MgTa2O6 [P42/mnm] (+1.5% biaxial strain in the (001) plane) was studied in LDA, where its theoretical minimum direct energy gap equals 2.785 eV. As measured, MgTa2O6 (P42/mnm) has an optical gap of 4.28 eV (at an unstated temperature, from the absorption edge in transmission, on a single crystal).
BiN2F5 [Immm] (+3.6% shear strain between [010] and [100]) was studied in evGW0@r2SCAN, where its theoretical minimum direct energy gap equals 7.036 eV.
Within PBEsol, the W-Pt compound WPt5 [P-62m] (+3% uniaxial strain along [1-100], other dimensions held) is found to have an electronic DOS in a window of about ±0.2 eV centered on the Fermi energy of 1.102 states/eV per atom, an energy relative to the unstrained structure of 17.04 meV per atom and a uniaxial normal stress (compression negative) of 11.38 GPa.
Within LDA, the Ba-Cu-Al compound BaCu2Al [R-3m] is found to have an electronic DOS in a window of about ±0.2 eV centered on the Fermi energy of 0.549 states/eV per atom and an average Fermi velocity of 5.476 10⁵ m/s.
AgTlInAlF6 [F-43m] was studied in PET-MAD-S 1.6 (machine-learned potential) (remark: doubtful: the cell and its end members may not have kept one structure), where its mixing energy relative to AgTl2AlF6 and AgIn2AlF6 in the Fm-3m structure equals -0.058 meV per atom.
strontium thorium fluoride (SrThF6) [R-3] was studied in r2SCAN, where its formation enthalpy equals -4.26 eV atom⁻¹.
Within PET-MAD-S 1.6 (machine-learned potential), the Al-La-Pt-Au compound AlLaPtAu [R3m] is found to have an elastic tensor component C44 of 32.15 GPa, a ν (Hill average) of 0.330, a longitudinal sound velocity vl (polycrystalline) of 3.621 km/s, a transverse wave speed cT in a polycrystalline solid of 1.824 km/s and a Debye temperature ΘD from the average sound velocity of 218.6 K.
Within PBEsol+DMFT, vanadium tantalum silicide (VTaSi) [P4/nmm] (on the lattice of HfTaSi) is found to have a theoretical energy band gap of 0.00 eV.
Within PBEsol, strontium molybdenum sulfide (SrMoS4) [I41/a] is found to have an elastic tensor component C13 of 29.51 GPa, an elastic tensor component C33 of 50.21 GPa, an elastic tensor component C44 of 12.26 GPa, a ν (Hill average) of 0.377, a longitudinal sound velocity vl (polycrystalline) of 3.885 km/s and a transverse wave speed cT in a polycrystalline solid of 1.729 km/s.
the Mg-V-Rh compound MgV2Rh3 [P4/mmm] was studied in r2SCAN, where its theoretical energy band gap equals 0.00 eV.
Within HSE06, niobium nickel germanide (NbNiGe) [P63mc] is found to have a theoretical energy band gap of 0.00 eV.
Within r2SCAN+SOC, In2Ga3P3Sb2 [R3m] is found to have a volume per atom of 25.8 Å³ per atom.
Within r2SCAN, the Sc-Ti-In compound Sc3Ti3In2 [Amm2] (remark: doubtful: it includes the strain energy of another functional's geometry) is found to have a formation enthalpy of -0.24 eV atom⁻¹.
Within PBEsol, K2TlAsCl6 [R3] (+1.6% biaxial strain in the (11-20) plane) is found to have a theoretical energy band gap of 2.06 eV.
Within PBEsol, CsRbPb2STe2 [Cm] is found to have a formation enthalpy of -0.66 eV atom⁻¹.
Within PET-OMat-S (machine-learned potential), tantalum niobium nitride (TaNb5N3) [Cm] is found to have a formation enthalpy of -0.89 eV atom⁻¹.